When β-krypton difluoride (space group P4₂/mnm) is calculated with LDA, the mean atomic volume is 17.4 Å^3/atom. We ran r²SCAN on trigonal ordered Hg₀.₂₅Mg₀.₇₅Se₀.₂₅Te₀.₇₅ (space group P3m1) and found that its mean atomic volume is 32.3 Å^3/atom. We ran PBEsol on trigonal SrCa₂Se₃ (space group P3̄m1) and found that its mean atomic volume is 26.8 Å^3/atom. We ran N12 on hexagonal ordered LiBeP₀.₅As₀.₅ (space group P6̄m2) and found that its mean atomic volume is 13.7 Å^3/atom. We ran r²SCAN on monoclinic Nb₆AlIn₂C₃ (space group Cm) and found that its mean atomic volume is 15.4 Å^3/atom. We ran r²SCAN on orthorhombic Pb₂SnS₃ (space group Immm) (+1% (010) biaxial strain) and found that its mean atomic volume is 26.4 Å^3/atom. When monoclinic ordered Cs₀.₇₅Rb₁.₂₅Te (space group Pm) is calculated with r²SCAN, the mean atomic volume is 49.6 Å^3/atom. When monoclinic PbSn₂ZnSe₂S₂ (space group Cm) is calculated with HSE06, the mean atomic volume is 27.3 Å^3/atom. We ran PBEsol on tetragonal SrFeCoSi₂ (space group I4̄m2) and found that its mean atomic volume is 16.1 Å^3/atom. When L12 Au₃Ni is calculated with SCAN, the mean atomic volume is 15.3 Å^3/atom. When W2IrRh (space group Cmmm) is calculated with r²SCAN, the mean atomic volume is 14.8 Å^3/atom. We ran SevenNet-l3i5 (machine-learned potential) on tetragonal Sr₂ZrO₃F₂ (space group P4/nmm) and found that its mean atomic volume is 16.2 Å^3/atom. When monoclinic ordered Na₃GaAs₁.₅P₀.₅ (space group Cm) is calculated with r2SCAN+D4, the mean atomic volume is 23.5 Å^3/atom. We ran PET-OMat-S (machine-learned potential) on Mo3Cu (space group Pm-3n) and found that its mean atomic volume is 14.9 Å^3/atom. When tetragonal SrAgSi₃ (space group I4mm) (+2.4% (110) biaxial strain) is calculated with r2SCAN+D3(BJ), the mean atomic volume is 19.8 Å^3/atom. We ran LDA on tetragonal Ta₅V (space group P4/mmm) and found that its mean atomic volume is 16.5 Å^3/atom. As measured, LaAuSb2 (P4/nmm) has a volume of 25.66 Å³/atom (diffraction). When tetragonal LaAuSb₂ (space group P4/nmm) is calculated with HSE06, the mean atomic volume is 26.1 Å^3/atom. When BaAl2SiSn (space group P3m1) is calculated with r2SCAN+SOC, the mean atomic volume is 27.0 Å^3/atom. As measured, unstrained RbNaS (P4/nmm) has a volume of 27.78 Å³/atom (diffraction). When tetragonal RbNaS (space group P4/nmm) (-0.5% strain applied along the [001] axis) is calculated with PET-MAD-S 1.6 (machine-learned potential), the mean atomic volume is 27.5 Å^3/atom. When tetragonal BaLu₃ (space group P4/mmm) is calculated with r²SCAN, the mean atomic volume is 34.8 Å^3/atom. When tetragonal TaVGe (space group P4/nmm) is calculated with r²SCAN, the mean atomic volume is 15.2 Å^3/atom. When tetragonal Ta₃Ru (space group P4/mmm) is calculated with r²SCAN, the mean atomic volume is 16.8 Å^3/atom. When Ga3BNSb3 (space group Cm) is calculated with r²SCAN, the mean atomic volume is 21.9 Å^3/atom. When CaCu2Se2 (space group C2/m) is calculated with PET-MAD-S 1.6 (machine-learned potential), the mean atomic volume is 19.6 Å^3/atom.